First-principles data

We ran r2SCAN+U on CsNi2F6 in Fd-3m and found that its volume is 14.6 Å³ per atom. We ran vdW-DF3-opt2 on HfSe5 in Cmcm and found that its volume is 25.7 Å³ per atom. We ran r2SCAN+U on BaV3O8 in P21/m and found that its volume is 13.5 Å³ per atom. In the lab, NiSb (P63/mmc) shows a volume of 17.22 Å³/atom (diffraction). When hexagonal NiSb is calculated with OFR2, the volume is 16.9 Å³ per atom. In experiments on Li2B2S5 (Cmcm), the volume is 19.45 Å³/atom (diffraction). We ran r2SCAN on Li2B2S5 in Cmcm and found that its volume is 19.9 Å³ per atom. We ran r2SCAN+rVV10 on La4SbSe3 in I4/mmm and found that its volume is 29.9 Å³ per atom. In the lab, PtIn2 (Fm-3m) shows a volume of 21.48 Å³/atom (diffraction). We ran r2SCAN on fluorite-type PtIn2 and found that its volume is 21.9 Å³ per atom. We ran r2SCAN on DyNiAl2 in Cmcm and found that its volume is 17.6 Å³ per atom.